DFT results

## SrCdO2 (P4/mmm, tetragonal)
WC results
formation energy: -1.78 eV per atom

## Heusler NbCo2Al
DFT-r2SCAN results
lattice constant a: 5.935 Å
density: 7.553 g/cm³
mean distance to the nearest neighbour: 2.570 Å
expt.: a = 5.935 Å

## CsCP (R3m, rhombohedral)
TM results
mean electron effective mass: 1.53 electron masses

## Mg2TiO4 (C2/m, monoclinic)
DFT-PBEsol results
remark: without LO-TO splitting
highest zone-center phonon frequency: 726 cm⁻¹
expt.: Mg2TiO4 (alloy, Fd-3m): highest zone-centre phonon = 728 cm⁻¹ (Raman spectroscopy)

## Mg2Zn2SSe3 (R3m)
GW (G0W0 from HSE06) results
theoretical band gap: 3.38 eV

## CdO (I4/m, tetragonal)
DFT-PBEsol results
lowest optical phonon at the zone centre (negative if imaginary): 34.78 cm⁻¹
mean lattice thermal conductivity at 300 K: 3.692 W/(m K)
lattice thermal conductivity across the c axis at 300 K: 3.433 W/(m K)
lattice thermal conductivity along the c axis at 300 K: 4.212 W/(m K)
mean lattice thermal conductivity at 300 K with a single isotope of each element: 3.740 W/(m K)

## RbKAuAs (P21/m, monoclinic)
DFT-HSE06 results
theoretical smallest direct gap: 1.547 eV

## FrK2I2Br (Cm, monoclinic)
r2SCAN+SOC results
theoretical band gap: 3.90 eV